{"formula": "InN (indium nitride)", "case": "at 3 GPa", "observed": "InN (F-43m): highest zone-centre phonon = 457 cm⁻¹ (film, Raman scattering)", "xc": "PBE+D3(BJ)", "remark": "without LO-TO splitting", "ω_max(Γ) [1/cm]": 572}
{"formula": "AgCu₂Sn", "sg": "Amm2", "case": "-1.5% biaxial strain in the (100) plane", "xc": "optB88-vdW", "N(E) within ~0.2 eV of E_F [states/eV per atom]": 0.276, "energy relative to the unstrained structure [meV atom⁻¹]": 3.470, "mean in-plane normal stress in the tension-positive convention [GPa]": -1.841}
{"formula": "Mg3AlGaO6", "sg": "R3m", "xc": "SevenNet-l3i5 (machine-learned potential)", "V/N [Å^3/atom]": 11.1}
{"formula": "K₃Ni₂O₄", "sg": "Cmcm", "observed": "volume = 16.02 Å³/atom (diffraction)", "xc": "PBE+U", "V/N [Å^3/atom]": 16.7}
{"formula": "RbNaSe", "sg": "Cmcm", "xc": "DFT-PBE", "mass density [g/cm^3]": 2.928, "average nearest-neighbor distance [Å]": 2.983, "lattice parameter a [Å]": 6.728, "lattice constant b [Å]": 8.642, "c lattice constant [Å]": 7.313, "⟨d⟩ from the Na site to its 2 NNs [Å]": 2.787}
{"formula": "LiAuAgAl", "sg": "F4̄3m", "xc": "DFT-PBEsol", "lattice parameter a [Å]": 6.289, "mass density [g/cm^3]": 9.047, "average nearest-neighbor distance [Å]": 2.723}
{"formula": "AlBNSb", "sg": "P6̄m2", "xc": "DFT (LDA)", "V/N [Å^3/atom]": 17.5}
{"formula": "Bi2AsTe3", "sg": "P-3m1", "xc": "DFT-PBEsol", "V/N [Å^3/atom]": 30.0}